Calculated properties

r²SCAN predicts that intermetallic TaNb14W in Cmmm has a cell volume per atom of 17.9 Å³/atom.

r²SCAN+rVV10 predicts that Tl5Te2I in I4/mcm has a cell volume per atom of 34.3 Å³/atom.

r²SCAN predicts that ordered LaAg2In0.5Al1.5 in P-4m2 has a cell volume per atom of 22.1 Å³/atom.

r²SCAN gives the strontium copper oxide Sr16Cu8O23 in P-1 a cell volume per atom of 14.8 Å³/atom.

r²SCAN+rVV10 predicts that the sodium scandium tin fluoride NaScSn2F8 in P-1 has a cell volume per atom of 16.0 Å³/atom.

r²SCAN gives intermetallic Ca5Al in Cmmm a cell volume per atom of 35.2 Å³/atom.

r²SCAN+rVV10 gives the strontium cadmium antimonide Sr11Cd6Sb12 in C2/m a cell volume per atom of 32.2 Å³/atom. Experimentally, it has a volume of 32.08 Å³/atom (diffraction).

r²SCAN gives the cesium potassium uranium oxide CsKU2O7 in P4/mmm a cell volume per atom of 18.0 Å³/atom.

r²SCAN+rVV10 predicts that I4NaTe in I-4m2 has a cell volume per atom of 39.0 Å³/atom.

r²SCAN predicts that intermetallic Cr3Pd12Ga in P4/mmm has a cell volume per atom of 14.7 Å³/atom.

r²SCAN predicts that intermetallic Ti2RhPd9 in P4/mmm has a cell volume per atom of 14.8 Å³/atom.

r²SCAN predicts that intermetallic Sc6CoRu in I4/mmm has a cell volume per atom of 20.8 Å³/atom.

r²SCAN+rVV10 gives the rubidium scandium uranium selenide Rb4Sc3USe8 in R-3m a cell volume per atom of 28.3 Å³/atom.

r²SCAN predicts that intermetallic Y3Pd2In4 in P-6 has a cell volume per atom of 22.9 Å³/atom.

r²SCAN+rVV10 predicts that Ca4OSb2 in P21/m has a cell volume per atom of 27.6 Å³/atom. Experimentally, Ca4OSb2 (I4/mmm) has a volume of 25.53 Å³/atom (diffraction).

r²SCAN gives NiIr2InB in P4/mmm a cell volume per atom of 13.4 Å³/atom.

r²SCAN+rVV10 predicts that C19H11NO2 in Pc has a cell volume per atom of 9.7 Å³/atom.

r²SCAN+rVV10 gives La4MnSe7 in Cm a cell volume per atom of 27.9 Å³/atom.

r²SCAN+U predicts that the strontium calcium manganese oxide Sr3Ca5Mn8O21 in P1 has a cell volume per atom of 12.1 Å³/atom.

r²SCAN predicts that the silver lead chloride Ag6PbCl8 in R-3 has a cell volume per atom of 24.0 Å³/atom.

r²SCAN gives intermetallic Ba4Ir2Ga3 in C2/m a cell volume per atom of 29.4 Å³/atom.

r²SCAN predicts that intermetallic Zr4Rh5Ir in C2/m has a cell volume per atom of 16.7 Å³/atom.

r²SCAN+rVV10 gives C7H4CdN4O3 in P21/c a cell volume per atom of 10.4 Å³/atom.

r²SCAN gives intermetallic Sr3Mg4Au4 in Immm a cell volume per atom of 25.0 Å³/atom.